[DFT-LDA] Ag1 Al1 Cu2 (space group I4/mmm): computed band gap = 0.0 eV
[GGA-PBEsol] HfAg2In (space group F-43m): bulk modulus = 114 GPa
[MACE-MPA-0 (machine-learned potential)] Al3 Cd1 N1 (space group Pm-3m): energy of formation = -0.2 eV per atom
[HSE06 hybrid DFT] Cd2 Cu1 In1 Se4 (space group Cm): computed band gap = 0.7 eV [observed: Cd2 Cu1 In1 Se4 (alloy, F-43m): band gap = 1.05 eV]
[HSE06 hybrid DFT] Hg1 Li2 Se1 Sn1 Te3 (space group Cm), uniaxial ε_[010] = +2.4%, ε_⊥ = 0: computed band gap = 1.1 eV
[MACE-MPA-0 (machine-learned potential)] Al3 Rh4 Ti1 (space group I4/mmm): energy of formation = -1.1 eV per atom
[r2SCAN meta-GGA] K1 Na1 S1 Se1 (space group P3m1): volume = 29 Å³ per atom
[GGA-PBEsol] Be4 O3 S1 (space group Amm2), +2% (001) biaxial strain: volume = 9 Å³ per atom
[r2SCAN meta-GGA] Al1 Co1 Ru1 (space group Cmcm), -1.6% (001) biaxial strain: volume = 13 Å³ per atom
[HSE06 hybrid DFT] Ca4MgSe5 (space group R-3m): mean electron mass = 0.41 electron masses
[r2SCAN meta-GGA] Cd3ZnSe3Te (space group Pm), -2.4% biaxial strain in the (010) plane, other dimensions held (remark: without LO-TO splitting): top optical phonon = 228 cm⁻¹
[HSE06 hybrid DFT] Cd3 Mg2 S1 Se4 (space group R3m): computed smallest direct gap = 2.031 eV
[HSE06 hybrid DFT] O2 S1 (space group Ama2): computed smallest direct gap = 6.371 eV
[GGA-PBEsol] Mo1 S4 Sr1 (space group I41/a): volume = 25 Å³ per atom
[GGA-PBEsol] LaCdSi2 (space group P-3m1): elastic constant C33 = 105.1 GPa, elastic constant C44 = 19.12 GPa, Poisson's ratio (Hill average) = 0.339, longitudinal speed of sound in a polycrystal = 4.394 km/s, transverse speed of sound in a polycrystal = 2.171 km/s, elastic Debye temperature = 257.5 K
[AM05] Au5 Mo1 (space group Cmmm) (remark: not the ground state): net moment = 0.3 μB per atom